Calculated properties

Q: What does DFT-PBE give for Os1 Pd1 Ti2 in Fm-3m, cubic?
A: The magnetic moment is 0.00 Bohr magnetons per atom.

Q: What does DFT-PBEsol give for sodium manganese dioxide in Cmc2$_{1}$, orthorhombic?
A: The largest atomic magnetic moment is 3.00 Bohr magnetons, the saturation magnetization is 0.00 T and the energetic preference for ferromagnetism over the lowest-lying alternative ordering is -138 meV per magnetic atom.
In the lab, NaMnO2 (C2/m) shows an ordered moment of 2.92 μB (for Mn, neutron powder diffraction).

Q: What does DFT (r2SCAN) give for HfSiO4 in I41/amd?
A: The ρ is 6.97 g/cc, the E$_{compound}$ − E$_{competing}$ phases is -41 meV atom⁻¹ and the cohesion energy is 7.19 eV per atom.
When it is measured, the density is 6.97 g/cm³ (zircon type (hafnon), synthetic).

Task: estimate the r2SCAN+U result for Mn3 Mo1 O6 in R3, rhombohedral (remark: the magnetic order is undecided).
Answer: largest atomic magnetic moment 4.14 Bohr magnetons, saturation magnetization 0.51 T and energetic preference for ferromagnetism over the lowest-lying alternative ordering -19 meV per magnetic atom